DFT results

SOGGA predicts that the neutral point defect Cd_Te (next to 3 Cd and 3 Pb) in lead cadmium telluride Pb3CdTe4 [R-3m] (supercell size: 32 atoms) has a calculated widest gap near the Fermi level of 0.365 eV and a calculated gap between filled and empty levels of 0.000 eV.

DFT (LDA) gives tetragonal antiperovskite Li2HOCl (remark: without LO-TO splitting) a highest zone-center phonon frequency of 3619 cm-1.

MACE-MPA-0+D3(BJ) (machine-learned potential) gives SnHg2GeAs3P [P1] a shear modulus (Hill average) of 13.59 GPa, a Young's modulus (Hill average) of 37.41 GPa, a highest zone-centre vibration of the computed cell of 324.0 cm⁻¹, an energy of mixing from Hg2SnGeAs4 and Hg2SnGeP4 in the I-4 structure of -2.512 meV/atom, a Poisson's ratio (Hill average) of 0.376 and a longitudinal speed of sound in a polycrystal of 3.161 km/s.

DFT-HSE06 gives a (001)-oriented surface of yttrium iridium germanide YIr4Ge6 [I-42m] (8.9 Å thick) (remark: doubtful) a work function of 4.86 eV.

DFT (LDA) predicts that the Mg-Ir-Au compound Mg3IrAu2 [P4/mmm] has a density of states within about 0.4 eV of the Fermi level of 0.301 states/eV per atom.

SOGGA gives a (010)-oriented surface of strontium calcium oxide SrCa5O6 [C2/m] (15.4 Å thick) (remark: doubtful: it includes the strain energy of another functional's geometry) a surface energy of 1.64 J/m2.

DFT-HSE06 predicts that the (010) surface of Sc3Ta2NbC6 [C2/m] (9.5 Å film) (remark: doubtful: it includes the strain energy of another functional's geometry) has a surface energy of 3.24 J/m2.

DFT-HSE06 gives a neutral F interstitial in CsMg3CdAs3 [Pmm2] (32-atom cell) a calculated widest gap near the Fermi level of 1.799 eV and a calculated gap between filled and empty levels of 0.000 eV.

DFT-HSE06 gives the point defect As_Si (site 2 of 2) in Pd2Si (palladium silicide) [P31m] (sublattice concentration 1/9) a density of states within about 0.4 eV of the Fermi level of 0.148 states/eV per atom.

DFT-HSE06 gives Ag2SeO3 (silver selenite) [P2_1/c] a lattice constant a of 4.956 Å, a lattice constant b of 10.43 Å and a lattice constant c of 7.208 Å. Experimentally, Ag2SeO3 (P21/c) has a = 4.854, b = 10.332, c = 6.956 Å (diffraction, on the paper's own axes).

r2SCAN+D4 predicts that a 2D sheet of LaAt3 [Cmcm] (2-layer) has a cleavage energy of 0.19 J/m2.

DFT-r2SCAN gives the point defect Ni_Ge in iron germanide Fe3Ge [Fm-3m] (sublattice concentration 1/8) a lattice constant a of 5.756 Å, a mean distance from the doped site to its 8 nearest neighbours of 2.453 Å and a change in volume per atom of 0.169 %.

DFT (LDA) gives the point defect Zn_Cu in scandium copper tin sulfide ScCuSnS3 [P2_1/m] (sublattice concentration 1/6) (remark: doubtful: it includes the strain energy of another functional's geometry) a substitution energy of 0.27 eV.

BEEF-vdW predicts that SiGe(010) [Fmmm] (slab thickness 14.3 Å, H-passivated) has an ionization energy of 4.61 eV.

rVV10 predicts that the point defect W_Ge in GeAs2Te4 [R-3m] (sublattice concentration 1/4) (remark: doubtful) has a substitution energy of 2.34 eV.

DFT-HSE06 gives the point defect Sb_Zn (site 2 of 2) in cadmium mercury zinc telluride Cd2Hg3Zn3Te8 [P-4] (sublattice concentration 1/6) (remark: doubtful: it includes the strain energy of another functional's geometry) a substitution energy of 2.99 eV.

DFT-r2SCAN predicts that the neutral point defect Ti_i in titanium niobium aluminum nitride TiNbAlN [P-6m2] (supercell size: 32 atoms) has a largest shift of a host atom of 1.691 Å.

r2SCAN+SOC predicts that a (100)-oriented surface of Ca-Mg-Pd compound CaMgPd [Pnma] (14.5 Å thick) has a calculated band gap of 0.00 eV.

DFT-PBEsol predicts that a (001) thin film of Mo-Ir compound MoIr2 (thickness ≈ 11 Å, indexed as {0001} in the underlying hexagonal cell, Co substituted for the outermost Ir) has a density of states within about 0.2 eV of the Fermi level of 1.001 states/eV per atom, a spin polarisation near the Fermi level of -12.52 % and a largest spin moment on one atom of 1.255 μB.

DFT-r2SCAN predicts that a (001)-oriented surface of Ta-Nb compound Ta4Nb [I4/m] (6.6 Å thick) has a calculated band gap of 0.00 eV.

DFT-HSE06 gives Y6AsSb5(010) [C2/m] (12.8 Å thick) (remark: doubtful: it includes the strain energy of another functional's geometry) a surface energy of 1.08 J/m2.

r2SCAN+SOC predicts that the neutral point defect Mo_Al in Ti-Mo-Al compound Ti3MoAl2 [P-3m1] (54-site supercell, all Δμ = 0 relative to the elemental phases) has a formation energy of 0.49 eV.

DFT-PBEsol predicts that CuSiF6 (copper(II) hexafluorosilicate) [P-1] has a net magnetic moment of 0.12 μB/atom.

DFT-PBEsol gives the neutral point defect V_S (next to 2 Co, 1 Cr and 1 Mg) in magnesium cobalt chromium sulfide MgCoCrS4 [Imma] (supercell size: 28 atoms) a net spin moment of the cell of 12 μB and a largest spin moment on one atom of 2.784 μB.